First-principles data

Q: What does PET-MAD-S 1.6+D3(BJ) (machine-learned potential) give for MgAl$_{2}$O$_{4}$ spinel ((111) biaxial strain, ε = -2.4%)?
A: The volume is 9 Å³/atom.
Experimentally, unstrained MgAl2O4 (Fd-3m) has a volume of 9.45 Å³/atom (diffraction).